First-principles data

* ordered Mg0.25Cd0.75S0.25Se0.75 (R3m, rhombohedral): PBEsol E_f -0.7 eV per atom
* ordered Ta0.5Nb0.5WO4 (Cmm2, orthorhombic): PBEsol E_f -2.3 eV per atom
* CoPtGeSi (Pmc21): PBEsol E_f -0.5 eV per atom
* Ti3Co3SiGe2 (P-6, hexagonal): PET-OMat-S (machine-learned potential) E_f -0.7 eV per atom
* Heusler Co2MnGa: PBE (remark: doubtful) E_f -0.2 eV per atom [experimental value: formation enthalpy = -120 kJ/mol (powder, 298 K, high-temperature direct synthesis calorimetry)]
* BeZnO2 (I-42d, tetragonal): PBE E_f -2.0 eV per atom
* WAsI (Pm, monoclinic): PET-OMAD-S (machine-learned potential) (remark: doubtful: it includes the strain energy of another functional's geometry) E_f 0.2 eV per atom
* ordered Ta0.25Nb0.75N (C2, monoclinic): PET-OMAD-S (machine-learned potential) E_f -1.3 eV per atom
* TlI (Cmcm), sheet, 1 layer: PET-OMat-S (machine-learned potential) (remark: doubtful: it includes the strain energy of another functional's geometry) E_f -0.8 eV per atom
* Sn2S3Se (R-3m): PBEsol E_f -0.4 eV per atom
* Ta3N5 (Cmcm): PET-OMAD-S+D3(BJ) (machine-learned potential) E_f -1.2 eV per atom [experimental value: formation enthalpy = -849.8 kJ/mol (powder, high-temperature oxide melt drop solution calorimetry)]
* NbW3Se8 (Pmm2, orthorhombic): r2SCAN (remark: doubtful: it includes the strain energy of another functional's geometry) E_f -0.7 eV per atom
* ordered W0.5Mo1.5N (Imm2, orthorhombic): PBE (remark: doubtful: it includes the strain energy of another functional's geometry) E_f -0.2 eV per atom
* A-type Y2O3 (P-3m1): PBE E_f -3.5 eV per atom [experimental value: Y2O3 (Ia-3): formation enthalpy = -1905.3 kJ/mol (298 K)]
* HfSnO4 (P-421m, tetragonal): SevenNet-l3i5 (machine-learned potential) E_f -2.6 eV per atom
* Sn5CGe4 (Imm2, orthorhombic): PBEsol E_f 0.3 eV per atom